Calculated properties

SevenNet-l3i5 (machine-learned potential) run on Ge3Sb4 in P31c finished: atomic volume = 32 Å³ per atom
r2SCAN run on ordered W₀.₂₅Mo₀.₇₅N in P2/m, No. 10, +1.2% (010) biaxial strain finished: atomic volume = 10 Å³ per atom
PBE run on NbLaO₄ in P2/c, No. 13 finished: atomic volume = 14 Å³ per atom [measured: NbLaO4 (C2/c): volume 13.95 Å³/atom (diffraction)]
PBE run on PbAs2S4 in Pnma finished: atomic volume = 24 Å³ per atom [measured: volume 23.16 Å³/atom (diffraction)]
PBE run on face-centered cubic Ru finished: atomic volume = 14 Å³ per atom [measured: Ru (P63/mmc): volume 13.55 Å³/atom (diffraction)]
r2SCAN run on ZnBeSe₂ in P3m1, No. 156 finished: atomic volume = 20 Å³ per atom
PBE run on WHfSi2O8 in Pm finished: atomic volume = 10 Å³ per atom
vdW-DF-C09 run on GaN in P6̄m2, No. 187 (remark: doubtful: it relaxed to a cell whose proportions differ from the given one's by over 8%) finished: atomic volume = 13 Å³ per atom [measured: GaN (P63mc): volume 11.52 Å³/atom (diffraction)]
rigid-ion Morse (force field) run on SnGeSi₂O₈ in Pm, No. 6, +2% (001) biaxial strain finished: atomic volume = 10 Å³ per atom
LAK run on BaSrZrNbO6 in F-43m finished: atomic volume = 15 Å³ per atom
PBE run on SnHgSeTe in Ima2, No. 46 finished: atomic volume = 30 Å³ per atom
PBEsol run on HfCu₃TlSe₄ in P4̄3m, No. 215 finished: atomic volume = 25 Å³ per atom
PBEsol run on InAgSe₂ in R3̄m, No. 166, uniaxial strain ε = +0.8% along [11̄00] finished: atomic volume = 22 Å³ per atom [measured: unstrained InAgSe2 (I-42d): volume 27.27 Å³/atom (diffraction)]
PBE run on Al₅Cu₂Ni₃ in P4/mmm, No. 123, uniaxial strain ε = -1.5% along [110] finished: atomic volume = 13 Å³ per atom
PET-OMat-S (machine-learned potential) run on CoNiZnSn in P4mm finished: atomic volume = 14 Å³ per atom
r2SCAN run on SiSn in Pm-3m finished: atomic volume = 21 Å³ per atom
AM05 run on AlB2-type HfB2 in P6/mmm finished: atomic volume = 10 Å³ per atom [measured: volume 9.90 Å³/atom (diffraction)]
PBE run on wurtzite InSb in P63mc, +1.6% biaxial strain in the (0001) plane finished: atomic volume = 37 Å³ per atom [measured: unstrained InSb (F-43m): volume 34.12 Å³/atom (diffraction)]
rev-vdW-DF2 run on Pb₂Sr₂O₃S in Fmm2, No. 42 finished: atomic volume = 21 Å³ per atom
PBEsol run on WSe₃ in P4/ncc, No. 130 finished: atomic volume = 29 Å³ per atom
SevenNet-l3i5 (machine-learned potential) run on ZnHgOsCr in P4mm, No. 99, under 8 GPa pressure finished: atomic volume = 15 Å³ per atom
r2SCAN run on CrSi in P213, +3% biaxial strain in the (001) plane finished: atomic volume = 12 Å³ per atom [measured: unstrained CrSi (P213): volume 12.33 Å³/atom (diffraction)]
PBEsol run on NbHfO₄ in R3̄m, No. 166 finished: atomic volume = 10 Å³ per atom
PBE+D3(BJ) run on Janus SnSSe, -1.2% (0001) biaxial strain finished: atomic volume = 24 Å³ per atom
PBEsol run on ordered CoAs₀.₅Sb₀.₅ in Cm, No. 8 finished: atomic volume = 15 Å³ per atom
r²SCAN+rVV10 run on TiPBr in P6̄m2, No. 187 finished: atomic volume = 23 Å³ per atom
r2SCAN run on orthorhombic PtSi in Pnma, +2% biaxial strain in the (001) plane finished: atomic volume = 15 Å³ per atom [measured: unstrained PtSi (Pnma): volume 14.95 Å³/atom (diffraction)]
r2SCAN run on θ-TaN in P-6m2, +3% biaxial strain in the (0001) plane finished: atomic volume = 11 Å³ per atom [measured: unstrained TaN (P-6m2): volume 10.78 Å³/atom (diffraction)]
PET-MAD-S 1.6 (machine-learned potential) run on Ba₂H₃NO₆ in P6̄2m, No. 189 finished: atomic volume = 13 Å³ per atom [measured: volume 13.09 Å³/atom (150 K, diffraction)]
PET-MAD-S 1.6 (machine-learned potential) run on YRh2Si2 in I4/mmm finished: atomic volume = 16 Å³ per atom
MACE-MPA-0 (machine-learned potential) run on beta-Si₃N₄ in P6₃/m, No. 176, under 2.5 GPa pressure finished: atomic volume = 10 Å³ per atom [measured: Si3N4 (P63/m) at ambient pressure: volume 10.40 Å³/atom (295 K, diffraction)]
PBE run on ordered In₀.₂Ga₀.₈P in R3m, No. 160, under 0.5 GPa pressure finished: atomic volume = 22 Å³ per atom